Within DFT (PBEsol), monoclinic FeSb$_4$ in C2/m, no. 12 is found to have a volume of 24.5 Å3/atom.
triclinic O$_{10}$Sn$_4$Ti in P-1, no. 2 was studied in HSE06 hybrid DFT, where its volume equals 11.7 Å3/atom.
PrSeBr in P21/c was studied in r2SCAN+rVV10, where its volume equals 31.1 Å3/atom.
Sb4O5I2 in P21/c was studied in r2SCAN+rVV10, where its volume equals 22.4 Å3/atom.
Within r2SCAN meta-GGA, monoclinic Bi$_5$Fe$_2$O$_{12}$ in C2/m, no. 12 is found to have a volume of 13.7 Å3/atom.
Within r2SCAN meta-GGA, orthorhombic MgNi$_2$Y$_6$ in Immm, no. 71 is found to have a volume of 25.9 Å3/atom.
Within r2SCAN meta-GGA, orthorhombic AsSc$_4$Se$_2$ in Cmcm, no. 63 is found to have a volume of 21.0 Å3/atom.
orthorhombic Ge$_2$La$_3$Ni$_2$ in Pbcm, no. 57 was studied in DFT (PBEsol), where its volume equals 21.1 Å3/atom.
Within r2SCAN+rVV10, rhombohedral Sb$_4$Te$_3$ in R-3m, no. 166 is found to have a volume of 32.2 Å3/atom.
monoclinic GeO$_5$SnSr in C2/c, no. 15 was studied in r2SCAN meta-GGA, where its volume equals 13.6 Å3/atom.
Within HSE06 hybrid DFT, orthorhombic calcium metatantalate is found to have a volume of 12.4 Å3/atom. Experimentally, CaTa2O6 (Pnma) has a volume of 12.41 Å³/atom (diffraction).
Within r2SCAN+rVV10, tetragonal Ag$_2$GaSe$_4$Tl in I-4, no. 82 is found to have a volume of 26.6 Å3/atom.
tetragonal Al$_2$CHoMn$_2$ in P4/mmm, no. 123 was studied in r2SCAN meta-GGA, where its volume equals 14.2 Å3/atom.
Within r2SCAN+rVV10, monoclinic CuRhZr$_2$ in P2$_1$/m, no. 11 is found to have a volume of 17.7 Å3/atom.
monoclinic Ca$_2$CuGe$_2$ in C2/m, no. 12 was studied in r2SCAN meta-GGA, where its volume equals 21.2 Å3/atom.
Within r2SCAN meta-GGA, BaSn(PO4)2 in C2/m is found to have a volume of 14.2 Å3/atom. In experiments on BaSn(PO4)2 (C2/m), the volume is 14.13 Å³/atom (293 K, diffraction).